First-principles data

When cubic BAs (F4̄3m, #216) is calculated with PBEsol, the bulk modulus B_0 is 140 GPa. Experimentally, it has a bulk modulus of 148 GPa (zinc blende). We ran HSEsol on Si2ON2 (Cmc21) and found that its bulk modulus B_0 is 141 GPa. We ran PBE0 on spinel ZnCr₂S₄ and found that its bulk modulus B_0 is 97 GPa. In the lab, it shows a bulk modulus of 96 GPa (300 K, synchrotron powder XRD in a diamond anvil cell with helium). We ran SCAN on chalcopyrite ZnSnAs₂ and found that its bulk modulus B_0 is 62 GPa. We ran r2SCAN+rVV10 on Ba (Im3̄m, #229) and found that its bulk modulus B_0 is 9 GPa. Measurements on it find a bulk modulus of 10 GPa. We ran LDA on B2 MgAg (Pm-3m) and found that its bulk modulus B_0 is 83 GPa. Measurements on it find a bulk modulus of 66.2 GPa (beta', single crystal, 250 K, from single-crystal elastic constants). When AuGa₂ (Fm3̄m, #225) is calculated with PBEsol, Reuss's bound at 300 K, on the crystal relaxed again in that, the bulk modulus B_0 is 80 GPa. We ran PET-OMat, Reuss's bound at 300 K, on a structure that the potential relaxed and DFT didn't on Ta4AlC3 (P63/mmc) and found that its bulk modulus B_0 is 225 GPa. Experiment gives Ta4AlC3 (P63/mmc) a bulk modulus of 261 GPa (powder, anvil cell compression). When B₄C (Cm, #8) is calculated with HSEsol, the bulk modulus B_0 is 256 GPa. When B4C (R-3m) is measured, the bulk modulus is 253.7 GPa (298 K). We ran optB86b-vdW on skutterudite CoAs₃ and found that its bulk modulus B_0 is 120 GPa. In experiments on it, the bulk modulus is 101 GPa (skutterudite). When beta-Ga2O3 (C2/m) is calculated with r2SCAN0, the bulk modulus B_0 is 198 GPa. Measurements on it find a bulk modulus of 185 GPa (β, 298 K, Voigt average of measured single-crystal stiffnesses). When strontianite (SrCO3) (Pnma) is calculated with HSE06, Reuss's bound, as under hydrostatic pressure, the bulk modulus B_0 is 58 GPa. As measured, it has a bulk modulus of 58 GPa (strontianite, diamond-anvil direct volume measurement). We ran PBE on Nb₂CAs MAX phase and found that its bulk modulus B_0 is 206 GPa. When it is measured, the bulk modulus is 224 GPa (295 K, synchrotron X-ray diffraction in a diamond anvil cell to 41 GPa). When cubic Laves phase LaAl₂ is calculated with MS2, the bulk modulus B_0 is 72 GPa. Measurements on it find a bulk modulus of 69 GPa. We ran BLYP on pyrite CoS₂ and found that its bulk modulus B_0 is 97 GPa. Experiment gives CoS2 (Pa-3) a bulk modulus of 118.3 GPa (cattierite, single crystal, linear P-V fit to 3.6 GPa, static compression). We ran revPBE+D3 on CaIrO₃ (Cmcm, #63) and found that its bulk modulus B_0 is 167 GPa. Measurements on it find a bulk modulus of 180.2 GPa (powder, in situ x-ray diffraction under pressure).